Computed values

| compound | symmetry | experiment | theory | volume [Å³/atom] |
|---|---|---|---|---|
| CoNiBr4 | C2/m | - | rev-vdW-DF2 | 23.3 |
| HfS2Se2Zr | Cm | - | SevenNet-l3i5+D3(BJ) (machine-learned potential) | 23.2 |
| LiAg3 | Fm-3m | - | PET-OMAD-S (machine-learned potential) | 16.1 |
| ordered ReSi0.5Ge0.5 | P2_1 | - | PET-OMat-S (machine-learned potential) | 14.5 |
| Cl6CsKSn | F-43m | - | GGA-PBEsol | 29.1 |
| S3TaTl | Pnma | volume 22.97 Å³/atom (diffraction) | PET-OMat-S (machine-learned potential) | 24.6 |
| Li2NbO6Ta | R3 | - | SevenNet-0+D3(BJ) (machine-learned potential) | 10.7 |
| CSi12Sn3 | I-4m2 | - | PET-OMAD-S (machine-learned potential) | 20.8 |
| ordered Sn0.75Si0.25 | P-4m2 | - | GFN1-xTB (tight binding) | 30.6 |
| CoFe2O4 | Fd-3m | - | GGA-PBEsol | 9.2 |
| Ge2PtZr | Pmn2_1 | - | PET-OMAD-S (machine-learned potential) | 17.3 |
| Mg5O6Zn | P31m | - | GGA-PBEsol | 11.9 |
| RuCuAl4 | I422 | - | GGA-PBE | 15.5 |
| Hf3O8W | Cmmm | - | PET-OMat-S (machine-learned potential) | 12.7 |
| B2 AlFe | - | volume 12.32 Å³/atom (diffraction) | PET-OMat-S (machine-learned potential) | 11.9 |
| sinoite (disilicon dinitride oxide) | - | volume 11.70 Å³/atom (diffraction) | MACE-MPA-0 (machine-learned potential) | 12.2 |